Simulation summary

According to DFT-PBEsol, an atomically thin sheet of MoVSe₄ (molybdenum vanadium selenide) has a calculated energy gap of 0.00 eV. At the WC level, RuMo₂Si₆ (ruthenium molybdenum silicide) in P3̄m1 (P = 1.5 GPa) shows a calculated energy gap of 0.00 eV. At the DFT-PBE level, a sheet of CoPS3 shows a calculated energy gap of 0.00 eV. In the lab, HfTiO4 (orthorhombic, Pbcn) shows an optical gap of 3.42 eV (film, annealed, indirect allowed transition, XPS Hf:Ti 0.38:0.62, optical absorption). At the LAK level, hafnium titanate in Pmn2₁ shows a calculated energy gap of 4.08 eV. According to DFT (LDA), an atomically thin sheet of S₂Se₂SnTa (biaxially strained in plane by -1.6%) has a calculated energy gap of 0.00 eV. Measurements on Mg0.5Zn0.5O (alloy) find a band gap of 4.5 eV (film, metastable solid solution). According to HSE06@PBE, MgZnO₂ (magnesium zinc oxide) in P3m1 (P = 5 GPa) has a calculated energy gap of 3.72 eV. At the PBE+D3(BJ) level, O1-nickel(IV) oxide in P3̄m1 (under biaxial strain of +1% in the (0001) plane) shows a calculated energy gap of 0.73 eV. At the DFT-PBEsol level, HfPtSi (hafnium platinum silicide) in F4̄3m (uniaxial strain ∥ [001]: +1%) shows a calculated energy gap of 1.22 eV. According to LDA (VWN), W₄MoN₅ (tungsten molybdenum nitride) in P6̄m2 (uniaxial strain ∥ [0001]: +1%) has a calculated energy gap of 0.00 eV. At the PBE+D3(BJ) level, Al₂As₂InSb in Imm2 shows a calculated energy gap of 0.62 eV. According to DFT-PBE, SSeTi in C2/m (lattice parameters set to HfSSe values) has a calculated energy gap of 0.00 eV. Experimentally, MgO2 (Pa-3) has an optical gap of 4.41 eV (nanostructure, UV-Vis absorption). According to HSE06@PBE, magnesium dioxide in R3̄m (sheared by +5.4% between the [11̄00] and [0001] axes) has a calculated energy gap of 4.54 eV. Experimentally, unstrained GeO2 (hexagonal, quartz type, P3121) has a band gap of 6.6 eV. According to DFT-HSE06, α-quartz GeO2 in P3121 (+1.5% uniaxial strain along [11-20], other dimensions held) has a calculated energy gap of 5.04 eV. Experiment gives unstrained SnTe (Fm-3m) a band gap of 0.2 eV. At the WC level, rock-salt tin monotelluride in Fm3̄m (under biaxial strain of -2% in the (001) plane) shows a calculated energy gap of 0.00 eV. At the optB88-vdW level, rock-salt TiC in Fm-3m shows a calculated energy gap of 0.00 eV. Experimentally, Li2SrSnS4 (I-42m) at ambient pressure has a band gap of 3.1 eV (powder, optical absorption edge). At the GW (G0W0@PBEsol) level, Li₂SrSnS₄ (lithium strontium tin sulfide) in I4̄2m (P = 3 GPa) shows a calculated energy gap of 3.92 eV. At the DFT-HSE06 level, GaScO3 in Cm (on the lattice of GaAlO3) shows a calculated energy gap of 5.24 eV. According to DFT-r2SCAN, CuPt-ordered AlAs₂Ga has a calculated energy gap of 1.33 eV. According to PBE+D3, anhydrous lithium hydroxide in P4/nmm has a calculated energy gap of 4.25 eV. Measurements on Nb2O5 (phase not stated) find a band gap of 3.4 eV (n-type). According to DFT-r2SCAN, niobia in Pmmn (under biaxial strain of +0.75% in the (010) plane) has a calculated energy gap of 2.74 eV. In experiments on unstrained SiC (4H, P63mc), the band gap is 3.26 eV (indirect). At the HSE06@PBE level, 4H-carborundum (under biaxial strain of +3% in the (0001) plane) shows a calculated energy gap of 2.94 eV. Experimentally, unstrained InP (F-43m) has a band gap of 1.3 eV (300 K). According to GW (G0W0@LDA), zinc-blende InP in F-43m (-1.2% biaxial strain in the (001) plane) has a calculated energy gap of 1.26 eV. At the DFT (LDA) level, GeN₈Si₅ in Pm (sheared by +6.75% between the [010] and [001] axes) shows a calculated energy gap of 3.96 eV. At the DFT-PBEsol level, SrHfMoO₆ (strontium hafnium molybdenum oxide) in F4̄3m shows a calculated energy gap of 1.36 eV. At the HSEsol level, LaORbSe in Pmm2 shows a calculated energy gap of 1.94 eV. Measurements on LaAlO3 (R-3c) at ambient pressure find a band gap of 5.6 eV (single crystal, optical measurement). At the r2SCAN+D3(BJ) level, cubic lanthanum aluminum oxide (P = 12 GPa) shows a calculated energy gap of 4.13 eV. According to HSE06@PBE, In₂GaAlS₆ (indium gallium aluminum sulfide) in P6̄m2 (P = 2 GPa) has a calculated energy gap of 1.35 eV. At the GW (G0W0@PBEsol) level, Li₂TaNbO₆ (lithium tantalum niobium oxide) in C2 (uniaxial strain ∥ [010]: +2%) shows a calculated energy gap of 5.62 eV. According to DFT (LDA), ClNNb in Pmn2₁ has a calculated energy gap of 0.00 eV. According to PBE0, AsIn₃P₂ in P3m1 (under biaxial strain of +1% in the (0001) plane) has a calculated energy gap of 1.81 eV. According to PBE0, Ba₂Br₂CsP in P6̄m2 has a calculated energy gap of 2.48 eV. At the GLLB-SC level, Ba3ZrTi2O9 in Pmm2 (+3.6% biaxial strain in the (001) plane) shows a calculated energy gap of 4.07 eV.